Compound, Symmetry, Case, Functional, Remark, Result, measured
CaSr4Ba7, P-3m1, "strontium-site lanthanum (site 1 of 2), on 1 of 16 sublattice sites", PBEsol, doubtful, substitution energy 0.7 eV, -
La2O, P4/mmm, "oxygen-site nitrogen, on 1 of 8 sublattice sites", PBEsol, -, substitution energy 3.0 eV, -
In5BAs6, Pm, -, HSE06, -, calculated band gap 0.3 eV, -
SnO, Pca21, "atomically thin sheet, 1 monolayer", HSE06, -, calculated band gap 3.5 eV, "SnO (P4/nmm): optical gap = 4.2 eV (nanostructure, 1 layer, electron energy-loss onset)"
Zr4S5SeTe2, Pm, -, mBEEF, -, calculated smallest direct gap 0.409 eV, -
Al3Zn3Zr2, Pmmm, -, BEEF-vdW, -, density of states within about 0.4 eV of the Fermi level 0.296 states/eV per atom, -
NbS2, P-6m2, "sulfur-site arsenic (site 3 of 4), on 1 of 24 sublattice sites", rVV10, -, density of states within about 0.4 eV of the Fermi level 0.741 states/eV per atom, -
WSi, P4/nmm, "(101) surface, 11.0 Å film", MS2, -, density of states within about 0.2 eV of the Fermi level 0.343 states/eV per atom, -
Ga3RhY2, P63/mmc, -, PBEsol, -, energy of formation -0.8 eV/atom, -
Co5Ni, Pm, -, WC, -, net moment 1.4 μB/atom, -
ordered Sn0.2Si0.8, C2/c, "silicon-site phosphorus (site 2 of 4), on 1 of 24 sublattice sites", optB88-vdW, doubtful: it includes the strain energy of another functional's geometry, substitution energy 0.1 eV, -
MnCd2SbO6, C2/m, "cadmium-site mercury, on 1 of 8 sublattice sites", r2SCAN, not the ground state, substitution energy 2.1 eV, -